Computed values

In experiments on InSe (R3m), a = 4.001 Å (γ, single crystal) and the density is 5.53 g/cm³ (rhombohedral). HSE06+D3 predicts that gamma-indium monoselenide has a unit-cell parameter a of 4.029 Å, a c-axis length of 25.70 Å, a theoretical density of 5.344 g/cm^3, a mean nearest-neighbour distance of 2.640 Å, a shortest Se–X distance (X in the first shell) of 2.640 Å and a maximum distance from Se to its first-shell neighbors of 2.640 Å.
As measured, BeP2 (phase not stated) at ambient pressure has a density of 2.49 g/cm³. HSE06 gives beryllium diphosphide (BeP2) (space group P21/c) (at a pressure of 5 GPa) a unit-cell parameter a of 8.032 Å, a b of 6.742 Å, a c-axis length of 6.929 Å, a theoretical density of 2.573 g/cm^3 and a mean nearest-neighbour distance of 2.099 Å.
r2SCAN predicts that Ge3Se4 (space group C2/m) ((010)-plane biaxial strain: +1.6%) has a unit-cell parameter a of 14.72 Å, a b of 3.719 Å, a c-axis length of 6.701 Å, a theoretical density of 5.392 g/cm^3, a mean nearest-neighbour distance of 2.645 Å and a shortest Se–X distance (X in the first shell) of 2.600 Å.
r2SCAN predicts that Rh4NiCu5 (space group P3m1) has a unit-cell parameter a of 2.621 Å, a c-axis length of 21.09 Å, a theoretical density of 10.43 g/cm^3 and a mean nearest-neighbour distance of 2.561 Å.
r2SCAN gives ZrTi2Pd5 (space group Imm2) a unit-cell parameter a of 4.728 Å, a b of 4.731 Å, a c-axis length of 23.05 Å, a theoretical density of 9.264 g/cm^3 and a mean nearest-neighbour distance of 2.690 Å.
r2SCAN gives B5N3As2 (space group Cm) ((001)-plane biaxial strain: +1%) a unit-cell parameter a of 9.649 Å, a b of 2.936 Å, a c-axis length of 7.166 Å, a theoretical density of 4.628 g/cm^3, a mean nearest-neighbour distance of 1.680 Å and a shortest As–X distance (X in the first shell) of 1.969 Å.
PBEsol predicts that Nb5CrMn4 (space group P4/mmm) has a unit-cell parameter a of 3.035 Å, a c-axis length of 15.19 Å, a theoretical density of 8.739 g/cm^3, a mean nearest-neighbour distance of 2.625 Å, a shortest Cr–X distance (X in the first shell) of 2.636 Å and a maximum distance from Cr to its first-shell neighbors of 2.636 Å.
HSE06+D3 predicts that HfSn2SSe5 (space group P3m1) (+1.5% axial strain in the [1-100] direction) has a unit-cell parameter a of 3.805 Å, a c-axis length of 18.88 Å, a theoretical density of 5.966 g/cm^3, a mean nearest-neighbour distance of 2.655 Å, a shortest Se–X distance (X in the first shell) of 2.678 Å and a maximum distance from Se to its first-shell neighbors of 2.707 Å.
r2SCAN predicts that Sc4Te3Se (space group Cmmm) (+1.2% axial strain in the [100] direction) has a unit-cell parameter a of 8.306 Å, a b of 11.60 Å, a c-axis length of 4.054 Å, a theoretical density of 5.453 g/cm^3, a mean nearest-neighbour distance of 2.794 Å and a shortest Sc–X distance (X in the first shell) of 2.664 Å.
PBEsol gives CrPd2Ag (space group P4/mmm) (at a pressure of 16 GPa) a unit-cell parameter a of 3.865 Å, a c-axis length of 3.656 Å, a theoretical density of 11.33 g/cm^3, a mean nearest-neighbour distance of 2.660 Å, a shortest Pd–X distance (X in the first shell) of 2.660 Å and a maximum distance from Pd to its first-shell neighbors of 2.733 Å.
Experiment gives unstrained Cu2ZnGeS4 (orthorhombic wurtz-stannite, Pmn21) a density of 4.35 g/cm³ (calculated from X-ray cell). r2SCAN gives CZGS (Cu2ZnGeS4) (space group Ama2) ((100)-plane biaxial strain: -0.75%) a unit-cell parameter a of 7.779 Å, a b of 7.420 Å, a c-axis length of 10.39 Å, a theoretical density of 4.358 g/cm^3, a mean nearest-neighbour distance of 2.254 Å and a shortest S–X distance (X in the first shell) of 2.219 Å.
In the lab, ZrO2 (Pbca) shows a = 10.086, b = 5.261, c = 5.091 Å (powder, time-of-flight neutron diffraction, on the paper's own axes). In the lab, unstrained ZrO2 (phase not stated) shows a density of 6.1 g/cm³ (structural zirconia ceramic). r2SCAN gives orthorhombic-I ZrO2 (space group Pbca) (-0.8% biaxial strain in the (001) plane) a unit-cell parameter a of 5.061 Å, a b of 10.02 Å, a c-axis length of 5.302 Å, a theoretical density of 6.089 g/cm^3, a mean nearest-neighbour distance of 2.079 Å and a shortest O–X distance (X in the first shell) of 2.044 Å.
r2SCAN predicts that Pt3Ni3Cd2 (space group Pmmm) has a unit-cell parameter a of 3.842 Å, a b of 3.941 Å, a c-axis length of 7.667 Å, a theoretical density of 14.10 g/cm^3 and a mean nearest-neighbour distance of 2.698 Å.
When unstrained Sc6WO12 (R-3) is measured, a = 9.326, c = 8.826 Å (diffraction). HSE06 predicts that Sc6WO12 (space group R-3) ((0001)-plane biaxial strain: -1.2%) has a unit-cell parameter a of 9.145 Å, a c-axis length of 8.817 Å, a theoretical density of 5.036 g/cm^3, a mean nearest-neighbour distance of 1.982 Å, a shortest O–X distance (X in the first shell) of 1.912 Å and a maximum distance from O to its first-shell neighbors of 2.199 Å.
HSE06 predicts that Ga2Al2B3As7 (space group R3m) ((0001)-plane biaxial strain: -1.5%) has a unit-cell parameter a of 3.677 Å, a c-axis length of 65.55 Å, a theoretical density of 4.869 g/cm^3, a mean nearest-neighbour distance of 2.218 Å, a shortest As–X distance (X in the first shell) of 2.067 Å and a maximum distance from As to its first-shell neighbors of 2.466 Å.
r2SCAN predicts that Zn4TeSSe2 (space group Cm) (-2.4% axial strain in the [010] direction) has a unit-cell parameter a of 13.29 Å, a b of 7.872 Å, a c-axis length of 9.677 Å, a theoretical density of 5.220 g/cm^3, a mean nearest-neighbour distance of 2.407 Å and a shortest Se–X distance (X in the first shell) of 2.422 Å.